Calculated properties

Ba3WO5Cl2 (Imm2)
functional: r2SCAN+rVV10
atomic volume: 19.9 A^3/atom

lithium calcium silicate (I-42m, no. 121), wavelength: 1064
functional: crystal optics for second-harmonic generation (r2SCAN's bands, shifted to HSE06's gap)
SHG walk-off angle (best PM direction, 1064 nm fundamental): 0.5 degrees
birefringence Δn at 1064 nm: 0.019
short-wavelength phase-matching limit of the SHG output: 474 nm

LaCN2F (P63/mmc, no. 194)
functional: a learned potential, harmonic, on a structure that the potential relaxed and DFT didn't
MLIP-predicted lowest ω_opt(Γ) (< 0 if imaginary): 18 cm^-1
MLIP highest zone-center phonon frequency without the non-analytical correction: 2184 cm^-1
lowest cell-doubling zone-boundary phonon frequency (MLIP, imaginary modes shown as negative): -71 cm^-1
frequency of the most unstable phonon mode with a machine-learned interatomic potential (negative, or 0 if all modes are stable): -79 cm^-1
highest phonon frequency from a machine-learned interatomic potential: 2203 cm^-1

CaTh2CN2 (P-3m1, no. 164)
functional: r2SCAN with spin-orbit coupling
signed inversion gap at the r2SCAN level (positive if normal, negative if inverted): -0.03 eV

LiYS2 (R-3m)
functional: HSE
calculated E_gap: 2.90 eV

NaBaSiP2 (Fmmm)
functional: r²SCAN
atomic volume: 26.0 A^3/atom

HgScAsI2 (P3m1)
functional: r2SCAN+rVV10
electron band mass: 0.87 mₑ

Ca2Pd3Cd intermetallic (R-3m, no. 166)
functional: r²SCAN
formation energy from the elements: -0.67 eV per atom

LaZnGeO (P4/nmm, no. 129)
functional: a learned potential, harmonic, on a structure that the potential relaxed and DFT didn't
MLIP-predicted lowest ω_opt(Γ) (< 0 if imaginary): 65 cm^-1
MLIP highest zone-center phonon frequency without the non-analytical correction: 459 cm^-1
lowest cell-doubling zone-boundary phonon frequency (MLIP, imaginary modes shown as negative): 38 cm^-1
highest phonon frequency from a machine-learned interatomic potential: 535 cm^-1

CaOs4Sb12 skutterudite
functional: r²SCAN
formation energy from the elements: -0.17 eV per atom

sodium carbide NaC8 (P6/mmm, no. 191)
functional: r²SCAN
D_calc: 2.06 g/cm3
energy relative to competing phases: 4 meV/atom
atomisation energy per atom: 6.88 eV per atom
Fermi-level density of states: 0.20 per eV per atom

potassium palladium arsenide K3Pd2As4 (Amm2, no. 38)
functional: r2SCAN+rVV10
largest intraband plasma frequency: 2.91 eV
plasma frequency ratio (largest/intermediate): 2.6

VPtAl intermetallic (F-43m, no. 216)
functional: GGA-PBEsol
net spin moment: 0.00 Bohr magnetons per atom

sodium gallium nitride Na2Ga3N3 (P3m1, no. 156)
functional: r2SCAN, from the optical spectrum
conduction-electron plasma energy: 3.04 eV

Na3Li5Si2O8 (Cc)
functional: r²SCAN
formation energy from the elements: -2.45 eV per atom

TlSeH (P21/m, no. 11)
functional: r²SCAN
electron band mass: 0.38 mₑ

Sr2IrSiC6 (P-6m2, no. 187)
functional: r²SCAN
atomic volume: 14.8 A^3/atom

Cs2Al[B(OH)4](OH)4 (P4/n)
functional: r²SCAN
formation energy from the elements: -1.69 eV per atom

bismuth chloride (Immm, no. 71)
functional: r2SCAN+D4
formation energy from the elements: -1.17 eV per atom
measured: BiCl3 (phase not stated): formation enthalpy -379.1 kJ/mol (298 K)

calcium silver antimonide CaAgSb (Pnma, no. 62)
functional: a learned potential, at 300 K with vibrations, on a structure that the potential relaxed and DFT didn't
V(300 K) from an ML potential including phonons: 24.72 A^3/atom
measured: volume 24.75 Å³/atom (diffraction)

BiSbSe2S (P3m1)
functional: r²SCAN
electronic contribution to the dielectric constant: 14.78

Lu6(BO3)4(CO3)2(C2O4) (C2/c, no. 15)
functional: r²SCAN
calculated Eg (direct): 3.95 eV

potassium iodate (R3c, no. 161)
functional: r²SCAN
clamped-ion permittivity ε∞ computed with the r2SCAN functional: 3.29

titanium indium boride Ti2InB2 (P-6m2, no. 187)
functional: r2SCAN+rVV10
formation energy from the elements: -0.81 eV per atom

β-arsenic telluride, temperature: 600, doping: 20
functional: a constant relaxation time in r2SCAN with spin-orbit coupling
n-type Seebeck coefficient S (CRTA, n = 10²⁰ cm⁻³, T = 600 K): -176 μV/K
thermopower at 600 K for hole doping of 10²⁰ cm⁻³ within the constant scattering time approximation: 175 μV/K

Li2AuSb (R3m)
functional: r2SCAN+rVV10
atomic volume: 19.6 A^3/atom
measured: Li2AuSb (F-43m): volume 16.71 Å³/atom (diffraction)

Ca6Zn3Ga5 intermetallic (Pmm2, no. 25)
functional: r2SCAN+rVV10
D_calc: 3.98 g/cm3
atomisation energy per atom: 2.84 eV per atom
Fermi-level density of states: 0.449 per eV per atom

sodium tricyanomethanide (P6322, no. 182)
functional: r²SCAN
remark: without LO-TO splitting
highest-frequency Γ mode without LO–TO splitting: 2284 cm^-1

cesium tantalum niobium telluride CsTaNbTe4 (Pmm2, no. 25)
functional: r2SCAN, from the optical spectrum
conduction-electron plasma energy: 1.55 eV

Cd3Si8C8 (P3m1, no. 156)
functional: r²SCAN
atomic volume: 12.1 A^3/atom

NdRe2B2 (Fddd)
functional: r²SCAN
formation energy from the elements: -0.27 eV per atom

niobium oxyphosphate (C2/c, no. 15)
functional: r²SCAN
calculated Eg (direct): 3.36 eV